Within HSE06, Tl3SmBi2Se6 (C2/m) (remark: 4f levels left out) is found to have a computed lowest direct bandgap of 1.63 eV. Within HSE06, Sr2AcUO6 (P21/c) is found to have a computed lowest direct bandgap of 3.96 eV. KCu2TeCl8 (P-1) was studied in r2SCAN+rVV10, where its computed lowest direct bandgap equals 0.31 eV and its computed fundamental gap including spin–orbit effects equals 0.29 eV. Within HSE06, Ag5NpO5 (C2/m) is found to have a computed lowest direct bandgap of 0.39 eV, a computed fundamental gap including spin–orbit effects of 0.22 eV and a computed lowest direct energy gap with spin–orbit effects of 0.35 eV. Fe2OBr2 (Fddd) was studied in HSE06, where its computed lowest direct bandgap equals 3.21 eV. ruthenium(IV) bromide (P2/m) was studied in HSE06, where its computed lowest direct bandgap equals 1.56 eV. Within HSE06, Rb2Bi2Ga2O7 (P-3m1) is found to have a computed lowest direct bandgap of 4.67 eV, a computed fundamental gap including spin–orbit effects of 4.47 eV and a computed lowest direct energy gap with spin–orbit effects of 4.60 eV. Within HSE06, Fr3H2F (Immm) is found to have a computed lowest direct bandgap of 3.41 eV, a computed fundamental gap including spin–orbit effects of 3.33 eV and a computed lowest direct energy gap with spin–orbit effects of 3.38 eV. Within HSE06, Rb2Ce2PuS6 (C2/m) is found to have a computed lowest direct bandgap of 0.88 eV. Cs2SeI6 (Fm-3m) was studied in HSE06, where its computed lowest direct bandgap equals 1.66 eV, its computed fundamental gap including spin–orbit effects equals 1.14 eV and its computed lowest direct energy gap with spin–orbit effects equals 1.38 eV. Within r2SCAN+rVV10, NH4N5 (Pcca) is found to have a computed lowest direct bandgap of 5.77 eV. Within HSE06, Mg2In3TiS8 (R-3m) is found to have a computed lowest direct bandgap of 2.02 eV. Within HSE06, Fr2K3H5 (C2/m) is found to have a computed lowest direct bandgap of 3.65 eV, a computed fundamental gap including spin–orbit effects of 3.59 eV and a computed lowest direct energy gap with spin–orbit effects of 3.62 eV. Within r2SCAN+rVV10, C6H10INO2 (P-1) is found to have a computed lowest direct bandgap of 3.97 eV and a computed fundamental gap including spin–orbit effects of 3.85 eV. Within HSE06, NaP15 (P-1) is found to have a computed lowest direct bandgap of 2.18 eV and a computed fundamental gap including spin–orbit effects of 2.04 eV. Within HSE06, InPO4 (I41/amd) is found to have a computed lowest direct bandgap of 5.14 eV and a computed fundamental gap including spin–orbit effects of 5.14 eV. As measured, InPO4 (Cmcm) has a band gap of 3.8 eV. Within HSE06, Cs2LiCuF6 (P-3m1) is found to have a computed lowest direct bandgap of 4.44 eV. Within r2SCAN+rVV10, CsPuTe2 (R-3m) is found to have a computed lowest direct bandgap of 0.65 eV and a computed fundamental gap including spin–orbit effects of 0.13 eV. Within HSE06, KTl2TmCl6 (R-3) (remark: 4f levels left out) is found to have a computed lowest direct bandgap of 5.09 eV. Within HSE06, ordered W0.5Mo0.5Se2 (P-6m2) is found to have a computed lowest direct bandgap of 1.64 eV, a computed fundamental gap including spin–orbit effects of 1.29 eV and a computed lowest direct energy gap with spin–orbit effects of 1.30 eV. In experiments on W0.5Mo0.5Se2 (monolayer, P63/mmc), the optical gap is 1.57 eV (monolayer, 300 K, photoluminescence). In experiments on W0.5Mo0.5Se2 (alloy, P63/mmc), the smallest direct gap is 1.6 eV (80 K, reflectance). Within HSE06, Ba3CoRu2O9 (P-3m1) is found to have a computed lowest direct bandgap of 2.11 eV. MnAlF5 (C2/c) was studied in HSE06, where its computed lowest direct bandgap equals 6.20 eV. Ce2Zr2O7 (Fd-3m) was studied in HSE06, where its computed lowest direct bandgap equals 3.32 eV. Within HSE06, C20H15BrN2OS (P-1) is found to have a computed lowest direct bandgap of 3.51 eV and a computed fundamental gap including spin–orbit effects of 3.49 eV. Within HSE06, Be3WN4 (Pmn21) is found to have a computed lowest direct bandgap of 4.48 eV, a computed fundamental gap including spin–orbit effects of 4.09 eV and a computed lowest direct energy gap with spin–orbit effects of 4.41 eV. NaCaIrH6 (F-43m) was studied in HSE06, where its computed lowest direct bandgap equals 4.84 eV, its computed fundamental gap including spin–orbit effects equals 4.48 eV and its computed lowest direct energy gap with spin–orbit effects equals 4.54 eV. europium thioaluminate (Cccm) was studied in HSE06, where its computed lowest direct bandgap equals 3.22 eV. Ag2PdF4 (I4/mmm) was studied in HSE06, where its computed lowest direct bandgap equals 3.63 eV and its computed fundamental gap including spin–orbit effects equals 3.24 eV. Within HSE06, Ba3InAs3 (Pnma) is found to have a computed lowest direct bandgap of 1.05 eV and a computed fundamental gap including spin–orbit effects of 0.99 eV. SrAl2As2 (P63/mmc) was studied in r2SCAN, where its computed lowest direct bandgap equals 1.21 eV. CaAg5F8 (I-4) was studied in HSE06, where its computed lowest direct bandgap equals 1.75 eV. B1 rubidium hydride was studied in HSE06, where its computed lowest direct bandgap equals 3.90 eV and its computed fundamental gap including spin–orbit effects equals 3.90 eV. In experiments on RbH (Fm-3m), the optical gap is 4.91 eV (at an unstated temperature, by optical transmission) and the band gap is 4.91 eV (powder, optical transmission).